DFT results

compound; space group; case; measured; theory; remark; result
ZrSn2PtSe8; P2/m; -; -; PET-MAD-S 1.6+D3(BJ) (machine-learned potential); without LO-TO splitting; highest-frequency Γ mode without LO–TO splitting 238 1/cm
TiSbSe2Te2; Pm; two-dimensional (2D) nanosheet, 2 monolayers; -; PBE+D3(BJ); -; "mean distance to the closest neighbouring atom 2.661 angstrom; geometric thickness (center to center of the outermost atoms) 9.583 angstrom; avg. interlayer spacing 6.146 angstrom"
ordered Ge0.1Si0.9; R3m; -; -; WC; -; "calculated maximum bandgap in the neighbourhood of the Fermi energy 0.436 eV; calculated electronic gap between occupied and empty levels 0.436 eV"
CuPt; P4/mmm; -; -; revPBE; doubtful: the cell and its end members may not have kept one structure; mixing energy relative to Cu and Pt in the Fm-3m structure -120.6 meV/atom
zincblende boron phosphide; -; -; volume = 11.77 Å³/atom (diffraction); DFT (PBE); -; volume 12 Å³/atom
Al2CS(11-20); R3m; d_slab = 13.8 Å; -; PBE+D2; doubtful: it includes the strain energy of another functional's geometry; E_surf 1.4 J/m²
ordered MoS1.25Se0.75; Pm; -; -; PET-MAD-S 1.6+D3(BJ) (machine-learned potential); -; formation energy per atom -0.9 eV/atom
NbSnS2Se2; P2/m; P_S, on 1 of 8 sublattice sites; -; PBE+D3(BJ); -; "unit-cell parameter a 5.792 angstrom; lattice parameter b 3.571 angstrom; lattice constant c 6.545 angstrom; average distance from the dopant site to its 3 nearest neighbors 2.579 angstrom; atomic volume change ΔΩ/Ω0 -0.039 %"
Al2Ga4P3As3; Cm; -; -; DFT (PBE); -; "harmonic average of the effective mass of holes over crystal directions 0.212 m_0; isotropic shear modulus μ (Hill approximation) 43.89 GPa; Hill Young's modulus EH 109.0 GPa; highest Gamma-point phonon wavenumber of the calculated cell 402.9 1/cm; E_mix (ref. Ga2PAs and Al2PAs, both P3m1) 2.715 meV/atom; Poisson's ratio (Hill) 0.242"
HfSnO4; Cmmm; -; -; DFT (PBEsol); -; volume 12 Å³/atom
NaLi3H4; Pm-3m; -; -; RPBE; -; "calculated maximum bandgap in the neighbourhood of the Fermi energy 3.614 eV; calculated electronic gap between occupied and empty levels 3.614 eV"
rocksalt niobium carbide(110); -; d_slab = 12.6 Å; -; DFT (PBEsol); -; density of electronic states g(E) within roughly 0.2 eV on either side of the Fermi level 0.444 states/eV per atom
Sb2SeTe2; C2/m; Cl_Te (6-fold site), on 1 of 12 sublattice sites; -; PBE+D3(BJ); -; "unit-cell parameter a 7.279 angstrom; lattice parameter b 4.235 angstrom; lattice constant c 19.34 angstrom; average distance from the dopant site to its 6 nearest neighbors 3.156 angstrom; atomic volume change ΔΩ/Ω0 -0.257 %"
MoSeTe; Pmn21; sheet, 4 layers; -; rVV10; -; cleaving energy 0.4 J/m²
Mn3AlC; Pm-3m; B substituting for C, 25% B; -; PW91; -; "density of electronic states g(E) within roughly 0.4 eV on either side of the Fermi level 0.836 states/eV per atom; spin polarisation of the electronic states near the Fermi level -29.66 %; total magnetic moment per cell 15.87 Bohr magnetons; maximum local spin moment 1.355 Bohr magnetons"
Zr2TiNbN4(010); C2/m; d_slab = 7.9 Å; -; PET-MAD-S 1.6 (machine-learned potential); -; E_surf 2.7 J/m²